crystal, symmetry, case, functional, least direct gap by G0W0 from r2SCAN [eV], excess of the least direct gap over the band gap by G0W0 from r2SCAN [eV], observed
3C-SiC, F-43m, start: r²SCAN, G0W0@r2SCAN, 6.01, 3.44, "smallest direct gap 6.0 eV (cubic, 300 K)"
KAcF4 (potassium actinium fluoride), P4/mmm, -, G0W0@r2SCAN, 10.74, 0.23, -
RbLaTe4, P4/nbm, start: r²SCAN, G0W0@r2SCAN, 1.94, 0.66, -
HgF2, Pnma, start: r²SCAN, G0W0@r2SCAN, 3.20, 0.00, -
LaLu2AcTe6 (lanthanum lutetium actinium telluride), Amm2, -, G0W0@r2SCAN, 1.57, 0.49, -
baddeleyite-type NbON, P21/c, -, G0W0@r2SCAN, 2.65, 0.17, NbON (P21/c): band gap 2.1 eV (film)
Li3VS4 (lithium vanadium sulfide), Pmn21, start: r²SCAN, G0W0@r2SCAN, 3.35, 0.13, -
K2PdAs2 (potassium palladium arsenide), Cmcm, start: r²SCAN, G0W0@r2SCAN, 1.29, 0.02, -